Simulation summary

| Compound | Space group | System | Theory | Result | experiment |
|---|---|---|---|---|---|
| RhCu3H | P63mc | - | r²SCAN | bulk elastic modulus 179 GPa | - |
| Ca7Ta16PoO48 | Cm | - | r²SCANh | calculated E_gap 1.51 eV | - |
| MgSc8In22TcS48 | R3 | - | r²SCAN | atomic volume 21.8 Å³ per atom | - |
| KSi3P2 | C2/m | - | r²SCAN+rVV10 | modulus of elasticity in shear 35 GPa; Young modulus 88 GPa | - |
| Sc9Hf8Co15 | Fm-3m | - | r²SCAN | modulus of elasticity in shear 67 GPa; Young modulus 171 GPa | - |
| Sn(PO4)F | C2/c | - | r²SCAN | modulus of elasticity in shear 36 GPa; Young modulus 93 GPa | - |
| Sn6Ge16IrTaO48 | P1 | - | r²SCANh | ΔH_f -1.78 eV atom⁻¹ | - |
| Sc2Ti3O9 | C2/c | - | HSE | calculated E_gap 4.29 eV | - |
| TaNi13Pd2Al4 | P4/mmm | - | r²SCAN | calculated E_gap 0.00 eV | - |
| NaInSeS | R3m | - | r²SCAN | magnetic moment 0.00 μB/atom | - |
| CdSc4Hf(AsO4)6(001) surface | C2 | - | r²SCAN | E_surf 1.91 J m-2 | - |
| monoclinic Y2MoO6 | - | - | r²SCAN+U | atomic volume 12.7 Å³ per atom | volume 12.70 Å³/atom (diffraction) |
| MgZn3O4 | P6_3mc | - | r²SCAN | atomic volume 11.8 Å³ per atom | - |
| Sr2Pb2TeSe3 | I4/mmm | (101) surface | r²SCAN+rVV10 | E_surf 0.53 J m-2 | - |
| InMo3O6 | P-1 | - | r²SCAN | magnetic moment 0.00 μB/atom | - |
| Ra4CuAsS3 | P-3m1 | - | r²SCAN | mass density 6.37 g/cc; formation energy with respect to competing phases 16 meV per atom; atomization energy per atom 4.14 eV atom⁻¹ | - |
| Sr16Ti15PoO48 | R-3 | start: r²SCAN | GW (G0W0 from r²SCAN) | calculated E_gap 2.87 eV | - |
| V2O5 | P4/nmm | - | HSE | atomic volume 14.0 Å³ per atom | V2O5 (Pmmn): volume 12.91 Å³/atom (diffraction) |
| Li2PbGeTe4 | I-42m | - | r²SCAN+rVV10 | atomic volume 29.3 Å³ per atom | - |
| ScPaS4(100) surface | C2/m | - | band alignment (HSE06, as a correction to r²SCAN+rVV10) | lower of the electron and hole barriers from rutile TiO2 at the HSE06 level -1.39 eV; HSE06 hole injection barrier from rutile TiO2 -1.39 eV; HSE06 electron injection barrier from rutile TiO2 at the most stable facet 0.36 eV | - |
| Y4AlSe2 | Cmcm | V_{Se}^{0} center, Se-rich chemical potentials | r²SCAN+rVV10 | formation energy 4.66 eV | - |
| Au2AsP2 | C2/m | - | HSE | calculated minimum direct energy gap 0.52 eV; calculated electronic band gap E_g with SOC included 0.00 eV | - |
| NaHfTaV2Ge2O | P4/nmm | - | r²SCAN | modulus of elasticity in shear 54 GPa; Young modulus 142 GPa | - |
| LaCu3Ti4O12(301) surface | Im-3 | - | r²SCAN | E_surf 1.27 J m-2 | - |